Simulation summary

According to PBEsol+DMFT, LuCo2Ge2 (space group Fmmm) has a largest lasting moment of a d shell in the paramagnet of 0.168 μB, a largest instantaneous moment of a d shell of 1.401 μB and a mass enhancement of the quasiparticles of 1.315.
At the HSE06+D3(BJ) level, sulfur dioxide (space group P212121) shows a volume of 18.1 Å³/atom. Measurements on SO2 (Aea2) find a volume of 18.45 Å³/atom (143 K, diffraction).
At the PBEsol level, Au3AgNi2 (space group P4/mmm) shows a bulk modulus of 175 GPa.
At the r2SCAN level, Ca3Li2Zn2P4 (space group P-3m1) shows a mean electron effective mass of 0.20 m_e.
At the PBEsol level, indium(I) sulfide (space group Cmcm) (-3% biaxial strain in the (001) plane) shows a calculated band gap of 0.00 eV.
At the PBEsol level, WCu3Al4 (space group Cmmm) shows a volume of 13.4 Å³/atom.
According to mTASK, CaMgSF2 (space group P4mm) has a mean electron effective mass of 0.61 m_e.
At the PBEsol level, NaLi2Bi (space group R3m) shows a lowest optical phonon at the zone centre (negative if imaginary) of 93.79 cm⁻¹.
At the LDA level, Mg4SSeTe2 (space group Amm2) shows a calculated smallest direct gap of 1.728 eV.
At the PET-OMAD-S (machine-learned potential) level, LaAgIn5 (space group P4/mmm) shows a formation energy of -0.28 eV/atom.
According to BLYP, ZrAgAl (space group P-6m2) (remark: without LO-TO splitting) has a highest zone-center phonon frequency of 279 cm-1.
According to HSE06, BaCuGe2 (space group R-3m) (on the lattice of BaPdGe2) has a calculated band gap of 0.00 eV.
According to HISS, rock salt scandium phosphide (space group Fm-3m) has a volume of 18.7 Å³/atom. In the lab, it shows a volume of 18.74 Å³/atom (diffraction).
According to PBEsol, Cs2SiP2 (space group Ibam) has a static dielectric constant of 10.5.
According to r2SCAN+SOC, RuCu2 (space group Cmcm) has a volume of 12.4 Å³/atom.
At the r2SCAN0 level, CaRuO4 (space group I41/a) (+1% biaxial strain in the (001) plane) shows a calculated smallest direct gap of 3.435 eV and a largest spin moment on one atom of 1.189 μB.
At the r2SCAN level, calcium metaniobate (space group C2/m) shows a lattice constant a of 9.993 Å, a lattice constant b of 3.816 Å, a lattice constant c of 7.229 Å, a density of 4.310 g/cm³, a mean distance to the nearest neighbour of 1.914 Å and a β of the conventional cell of 115.9 °. In the lab, CaNb2O6 (Pbcn) shows a density of 4.72 g/cm³.
At the r2SCAN level, CaCuSi3 (space group I4mm) shows a volume of 16.8 Å³/atom.
According to r2SCAN+SOC, K3InBr4 (space group I4/mmm) has a formation energy of -1.76 eV/atom.
According to r2SCAN, SnSi2 (space group I41/amd) (+0.8% biaxial strain in the (110) plane) has a lattice constant a of 4.103 Å, a lattice constant c of 17.69 Å, a density of 3.900 g/cm³, a mean distance to the nearest neighbour of 2.473 Å, a shortest distance from Si to its first shell of neighbours of 2.418 Å and a longest distance from Si to its first shell of neighbours of 2.585 Å.
According to r2SCAN, Ti2TaNb3 (space group Cmmm) (on the lattice of Ti2TaMo3) has a mean distance to the nearest neighbour of 2.723 Å and a mean distance from the Nb site to its 8 nearest neighbours of 2.752 Å.
At the r2SCAN level, Rb3KPo2 (space group P-4m2) shows a formation energy of -1.09 eV/atom.
According to MACE-MPA-0 (machine-learned potential), Mg3CuNi2In3 (space group P-62m) has a shear modulus (Hill average) of 27.93 GPa, a Young's modulus (Hill average) of 73.63 GPa, an elastic constant C11 of 113.1 GPa, an elastic constant C12 of 45.10 GPa, an elastic constant C13 of 55.66 GPa and an elastic constant C33 of 76.12 GPa.
At the HSE06 level, ZrRh3 (space group Pm-3m) (on the lattice of TiRh3) shows a lowest optical phonon at the zone centre (negative if imaginary) of 195.8 cm⁻¹.
At the HSE06 level, Hf2ZrCo3Zn3In3 (space group Imm2) shows a calculated band gap of 0.16 eV.
According to PET-OMat-S (machine-learned potential), K2NiF4-type barium orthostannate (+1.6% biaxial strain in the (001) plane, other dimensions held) has an energy relative to the unstrained cell of 5.567 meV/atom and a mean in-plane stress, positive in tension of 3.154 GPa.
According to WC, Rh2Sn3Ge (space group Fmm2) (remark: doubtful: it includes the strain energy of another functional's geometry) has a formation energy of -0.40 eV/atom.
According to HSE06, Ca5SeS3Te (space group Cm) (on the lattice of Sr5SeS3Te) has a calculated smallest direct gap of 3.534 eV.
At the r2SCAN level, BaPbCl4 (space group P4/mmm) shows a hole mass (harmonic mean over directions) of 1.504 m_e.
At the r2SCAN level, Mg6Ga3SiGe2 (space group C2) shows a formation energy of -0.17 eV/atom.
At the HSE06 level, ZnGeN2 (space group I-42d) (+1% biaxial strain in the (001) plane, other dimensions held) shows a calculated smallest direct gap of 2.861 eV. In the lab, unstrained ZnGeN2 (Pna21) shows a band gap of 3.4 eV (direct).
At the HSE06 level, Sr6Pb2SO (space group Fm-3m) (remark: doubtful: the gap is so narrow that the bands may be inverted) shows a mean electron effective mass of 0.06 m_e.